| Compound | Space group | Method | Remark | Computed band gap [eV] | experiment |
|---|---|---|---|---|---|
| Li$_2$LuYFe$_2$H$_{12}$ | #115 | HSE06 | - | 4.09 | - |
| Ra$_3$GaN$_3$ | #176 | r2SCAN | - | 0.00 | - |
| MgCdZn2P4 | P21 | HSE06 with spin-orbit coupling | - | 1.36 | - |
| YCrO$_4$F | #12 | HSE06 | - | 3.78 | - |
| RhP$_2$ | #61 | HSE06 | - | 1.03 | RhP2 (P21/c): band gap 1.0 eV (298 K, one-figure value compiled from Landolt-Börnstein) |
| 4H-InSb | - | r2SCAN+rVV10 | - | 0.12 | InSb (sphalerite, F-43m): band gap 0.17 eV (300 K, direct) |
| RbKAl2O4 | Pbca | HSE06 | - | 5.82 | - |
| Ba$_2$YbSc$_2$S$_6$ | #15 | HSE06 | - | 1.30 | - |
| WMo3Se2S6 | R3m | HSE06+D3 | - | 1.15 | - |
| Tm$_2$NiGe$_6$ | #64 | r2SCAN | 4f levels left out | 0.00 | - |
| CdGa2SnAs4 | I-4 | HSE06 | - | 0.56 | - |
| Li$_4$CdP$_2$ | #9 | HSE06 | - | 1.78 | - |
| GeBr$_4$ | #215 | HSE06 | - | 3.44 | - |
| LiCuMgGeTe$_4$ | #82 | HSE06 | - | 1.42 | - |
| CsCuHfTe$_3$ | #11 | HSE06 | - | 0.62 | - |
| GdScWO$_6$ | #33 | HSE06 | - | 4.92 | - |
| OsRbO4 | I41/a | HSE06 | - | 1.80 | - |
| BaY$_2$Si$_2$O$_8$ | #143 | r2SCAN | - | 3.54 | - |
| Ge$_{13}$Se$_3$ | #63 | HSE06 | - | 0.25 | - |
| Y2Bi12O14(TeO3)4TeSe2 | Fmm2 | r2SCAN+rVV10 | - | 1.07 | - |
| NaNO | C2/m | HSE06 | - | 3.76 | - |
| WSe2 | R3m | HSE06+D3 | - | 1.27 | WSe2 (2H): band gap 1.2 eV (indirect, bulk, approximate) |
| Cd$_7$SiAs$_6$ | #198 | HSE06 | - | 0.16 | - |
| rhombohedral BiI$_3$ | - | r2SCAN+D4 | - | 2.77 | band gap 1.7 eV |
| Au6Sn7Si3P12 | C2 | HSE06 | - | 0.46 | - |
| NaLaSn6 | Fm-3m | r2SCAN | - | 0.00 | - |
| SnTe$_3$O$_8$ | #206 | HSE06+D3 | - | 4.93 | - |
| CdZn3(CN2)4 | C222 | an optimally tuned hybrid with spin-orbit coupling | - | 4.97 | - |
| Ba$_4$Si$_4$C$_3$ | #4 | HSE06 | - | 1.09 | - |
| (NO)(PF6) | P-1 | HSE06 | - | 4.86 | - |
| Ga$_2$Si$_2$As$_2$TeSe | #156 | DD-r2SCANH with spin-orbit coupling | - | 0.87 | - |
| Te$_2$Se | #13 | r2SCANh | - | 1.35 | - |